r²SCAN+rVV10 run on As9 Bi7 O23 in P1, no. 1 finished: density = 6.97 g/cm³, cohesive energy = 4.17 eV/atom
G0W0 from r²SCAN run on w-BN finished: computed least direct gap by G0W0 with spin-orbit coupling = 10.82 eV, computed excess of the least direct gap over the band gap by G0W0 with spin-orbit coupling = 3.44 eV
r²SCAN run on Au4 Ta3 in I4/mmm, no. 139 finished: volume = 17 Å³ per atom
r²SCAN run on Al3 Cd1 Ga32 N36 in P3m1, no. 156, neutral vacant N site, in the nitrogen-rich limit finished: defect formation energy = 0.3 eV
r²SCAN run on Hg2 O4 S1 in P2/c, no. 13 finished: volume = 17 Å³ per atom [measured: volume = 16.59 Å³/atom (295 K, diffraction)]
r²SCAN run on Ta4C3 in P63/mmc finished: net moment = 0.0 μB per atom
r²SCANh run on LiFeO2 in Fd-3m finished: energy of formation = -2.0 eV per atom [measured: LiFeO2 (alloy, Fm-3m): formation enthalpy = -750.7 kJ/mol (solution calorimetry)]
r²SCAN run on S3 Se1 Sn1 Sr3(21-31) surface in R3m, no. 160 finished: surface energy = 0.5 J/m²
r²SCAN run on Co1 Cu1 S2 in I-42d, no. 122 finished: net moment = 0.0 μB per atom
a search for surface states (r²SCAN) run on Ga2 N4 Si1 Zn1 in Pmn2₁, no. 31 (remark: may differ on a face or cut of like energy) finished: computed part of the gap that surface states fill = 0.52 eV, computed reach of filled surface states into the gap = 0.34 eV, computed reach of empty surface states into the gap = 0.18 eV
HSE run on K2Mo3S4 in R-3 finished: computed least direct gap = 1.02 eV, computed band gap with spin-orbit coupling = 0.86 eV
GGA-PBEsol run on La1 N3 Zr2 in Immm, no. 71 finished: density = 7.03 g/cm³, energy above competing phases = 76 meV/atom, states at Fermi level = 0.29 per eV per atom
r²SCAN run on Ga1 Ir3 Sr2 in R-3m, no. 166 finished: volume = 19 Å³ per atom
HSE run on Hf1 Li6 Mg1 O6 in R3, no. 146 finished: computed band gap = 6.8 eV
r²SCAN+rVV10 run on In1 Te6 Zr3 in P-31m, no. 162 finished: density = 5.64 g/cm³, cohesive energy = 4.47 eV/atom, states at Fermi level = 0.362 per eV per atom
r²SCAN+rVV10 run on Ge1 Pd1 Te3 in R-3m, no. 166 finished: energy of formation = -0.2 eV per atom
HSE run on Sr4AgO6 in C2/c finished: computed band gap = 1.7 eV
r²SCAN+rVV10 run on Ge5 Sb1 Y8 in I-4, no. 82 (remark: the magnetic order is undecided) finished: largest atomic moment = 0.05 μB, magnetisation = 0.02 T, size of the spin polarisation at Fermi level = 37 %
r²SCAN run on Li13InNb14O28 in P3 finished: energy of formation = -2.4 eV per atom
r²SCAN run on C3 Sc1 Ta2 in P-3m1, no. 164 finished: net moment = 0.0 μB per atom
a learned potential, on a structure that the potential relaxed and DFT didn't run on Ba4 O9 V2 in P2₁/c, no. 14 finished: volume by a learned potential, on a structure that it relaxed and DFT didn't = 18.40 Å³ per atom, formation energy by a learned potential, on a structure that it relaxed and DFT didn't = -3.014 eV per atom, energy above rivals by a learned potential, on a structure that it relaxed and DFT didn't = 62 meV per atom
r²SCAN+rVV10 run on ordered InSe₀.₇₅S₀.₂₅ in P6₃mc, no. 186 finished: net moment = 0.0 μB per atom
r²SCAN run on Ni3Sn-type La₃Al(30-31) surface finished: work function = 2.9 eV
r²SCAN run on Sm4CdZnPd2O12 in P-1 (remark: 4f moments left out) finished: net moment = 0.0 μB per atom